Calculations on Sn₄S₄SeTe₃ in R3m, no. 160 with PET-MAD-S 1.6 (machine-learned potential) (remark: without LO-TO splitting) yield a top optical phonon of 298 cm⁻¹.
Calculations on bcc Fe with r²SCAN yield a bulk modulus of 183 GPa. Experimentally, Fe (Im-3m) has a bulk modulus of 166.4 GPa (body-centered cubic, ultrasonic).
Calculations on cubic perovskite BaTiO₃ (under biaxial strain of +1.2% in the (111) plane) with rigid-ion Morse (force field) yield an energy relative to the unstrained cell of 4.226 meV/atom and a mean in-plane stress, positive in tension of 4.303 GPa.
Calculations on a sheet of SnCdSeTe with rev-vdW-DF2 yield a density of states within about 0.2 eV of the Fermi level of 0.238 states/eV per atom.